Q: What does PET-OMat-S (machine-learned potential) give for Al<sub>5</sub>In<sub>3</sub>N<sub>4</sub>P<sub>4</sub> in Cm?
A: The volume is 16.9 Å³ per atom.

Q: What does r²SCAN give for NaCrSe2 in R-3m?
A: The calculated energy gap is 0.99 eV.

Task: estimate the rev-vdW-DF2 result for a (110) film of ScAg (thickness ≈ 10 Å).
Answer: vacuum work function 3.82 eV

Q: What does PBE give for the ScIn<sub>2</sub>N<sub>3</sub> (100) surface in Cmc2<sub>1</sub> (16.0-Å-thick slab)?
A: The surface energy is 1.28 J m⁻².

Task: estimate the MACE-MPA-0 (machine-learned potential) result for the neutral B vacancy (V<sub>B</sub>) (next to 3 N) in B<sub>6</sub>PN<sub>5</sub> in P31m (36-site supercell, all Δμ = 0 relative to the elemental phases).
Answer: formation energy E<sub>f</sub> 1.73 eV

Task: estimate the HSE06 result for a sheet of WMoSe<sub>2</sub>Te<sub>2</sub> in Pm (2 layers thick).
Answer: calculated energy gap 1.59 eV

Q: What does mBJ give for the neutral N vacancy (V<sub>N</sub>) (site 1 of 2) in β-trisilicon tetranitride (supercell of 28 atoms) (remark: doubtful)?
A: The calculated widest band gap in the vicinity of the Fermi level is 2.884 eV.
In experiments on undoped Si3N4 (cubic spinel, Fd-3m), the band gap is 4.8 eV (powder, soft X-ray absorption and emission spectroscopy).

Q: What does PET-OMAD-S (machine-learned potential) give for PtAu in P-6m2?
A: The formation enthalpy is 0.05 eV per atom.

Q: What does MACE-MPA-0 (machine-learned potential) give for Co<sub>3</sub>IrGa<sub>12</sub> in Amm2?
A: The B<sub>0</sub> is 102 GPa.

Q: What does PBE give for the TiTaSi<sub>4</sub> (110) surface in F222 (8.3-Å-thick slab) (remark: doubtful: it includes the strain energy of another functional's geometry)?
A: The surface energy is 2.45 J m⁻².

Task: estimate the LDA result for the ordered Na<sub>0.5</sub>Li<sub>2.5</sub>P (11-20) surface in P3m1 (6.5-Å-thick slab).
Answer: calculated energy gap 0.92 eV

Q: What does PBE give for K<sub>5</sub>AuSb<sub>2</sub> in R-3m (remark: without LO-TO splitting)?
A: The ω<sub>max</sub>(Γ) is 160 1/cm.

Task: estimate the PBE result for a neutral Si vacancy (next to 3 Ge, 2 Si and 5 W) in W3GeSi5 in Fmm2 (27-atom cell).
Answer: average DOS within approximately ±0.4 eV of the Fermi level 0.345 states/eV per atom

Q: What does PET-OMat-S (machine-learned potential) give for the Hf<sub>2</sub>CSi (100) surface in Pmn2<sub>1</sub> (4.8-Å-thick slab)?
A: The surface energy is 2.15 J m⁻².

Task: estimate the revPBE result for TiHfZrNbO8 in Pmmm (remark: doubtful).
Answer: average DOS within approximately ±0.4 eV of the Fermi level 0.284 states/eV per atom and degree of spin polarisation around E<sub>F</sub> 38.72 %

Q: What does SevenNet-0+D3(BJ) (machine-learned potential) give for HfTiCl8 in P-1?
A: The volume is 25.4 Å³ per atom.

Task: estimate the PBEsol result for the (111) surface of wolfram (W) (5.5-Å-thick slab).
Answer: average nearest-neighbor distance ⟨d<sub>NN</sub>⟩ 2.536 Å, film thickness t from the outermost nuclear positions 3.895 Å and shortest interatomic distance 2.524 Å

Q: What does MACE-MPA-0 (machine-learned potential) give for AlIn3N2As2 in P3m1 (remark: doubtful: the cell and its end members may not have kept one structure)?
A: The Al<sub>2</sub>NAs–In<sub>2</sub>NAs mixing energy (P3m1 endmembers as reference) is 87.45 meV/atom.

Q: What does PBEsol give for Y3Ni2PdAl3 in P-6?
A: The formation enthalpy is -0.71 eV per atom.

Q: What does PBE give for the (110) surface of WMoN in I41md (4.5 Å film)?
A: The vacuum work function is 3.82 eV.

Q: What does MACE-MPA-0 (machine-learned potential) give for a neutral Sc-on-Al antisite defect (Sc<sub>Al</sub>) in ordered Sc<sub>0.75</sub>Al<sub>0.25</sub>N in C2/m (32-site supercell, all Δμ = 0 relative to the elemental phases)?
A: The formation energy E<sub>f</sub> is -1.65 eV.

Q: What does LDA give for a neutral F interstitial in InAlO3 in R32 (40-atom cell)?
A: The net μ<sub>spin</sub> per cell is 1 Bohr magnetons and the highest spin magnetic moment among all atomic sites is 0.555 Bohr magnetons.

Q: What does LDA give for the IrPtGeSi (010) surface in P2<sub>1</sub>/m (3.6-Å-thick slab)?
A: The vacuum work function is 4.81 eV.

Q: What does PBE give for CoPtSi<sub>2</sub> in P2<sub>1</sub>?
A: The average DOS within approximately ±0.2 eV of the Fermi level is 0.394 states/eV per atom.